[rev-vdW-DF2] TaMoSe₄ (P2/m): electronic DOS in a window of about ±0.2 eV centered on the Fermi energy = 0.535 states/eV per atom
[LDA] ordered Zr₀.₅Ti₀.₅N (R-3m): electronic DOS in a window of about ±0.2 eV centered on the Fermi energy = 0.389 states/eV per atom, Fermi velocity averaged over the Fermi surface = 6.747 10⁵ m/s
[r2SCAN] FeB (Pnma), +1% uniaxial strain along [001]: electronic DOS in a window of about ±0.2 eV centered on the Fermi energy = 0.592 states/eV per atom, electron spin polarization in an energy window around EF = -33.73 %, maximum atom-resolved spin moment = 1.933 Bohr magnetons [measured: unstrained FeB (Pnma): ordered moment 1.1 μB (for Fe, 4 K, magnetisation)]
[PBE+D3(BJ)] ordered Sn₀.₅Ge₁.₅Pb (I-4m2): electronic DOS in a window of about ±0.2 eV centered on the Fermi energy = 0.159 states/eV per atom
[PBEsol] NiCuIn₄ (I422), in the AgCuIn₄ lattice (remark: doubtful: the k-mesh, or the interpolation on it, may be too coarse): electronic DOS in a window of about ±0.2 eV centered on the Fermi energy = 0.498 states/eV per atom
[PBEsol] FeGa₂Te₄ (P-42m), +1% isotropic strain within the (001) plane (remark: not the ground state): electronic DOS in a window of about ±0.2 eV centered on the Fermi energy = 0.469 states/eV per atom, electron spin polarization in an energy window around EF = -62.08 %, maximum atom-resolved spin moment = 3.026 Bohr magnetons, E_strained − E_unstrained = 0.877 meV/atom, mean in-plane normal stress in the tension-positive convention = 0.518 GPa
[PBEsol] Mn₂NiZn (P4/mmm), +2% axial strain along [100] at fixed cross-section: electronic DOS in a window of about ±0.2 eV centered on the Fermi energy = 0.737 states/eV per atom, Fermi velocity averaged over the Fermi surface = 3.373 10⁵ m/s, electron spin polarization in an energy window around EF = -43.68 %, maximum atom-resolved spin moment = 3.382 Bohr magnetons, E_strained − E_unstrained = 2.525 meV/atom, applied uniaxial stress (σ > 0 for tension) = 3.097 GPa
[PBEsol] KLaTi2Se6 (P4/mmm): electronic DOS in a window of about ±0.2 eV centered on the Fermi energy = 0.331 states/eV per atom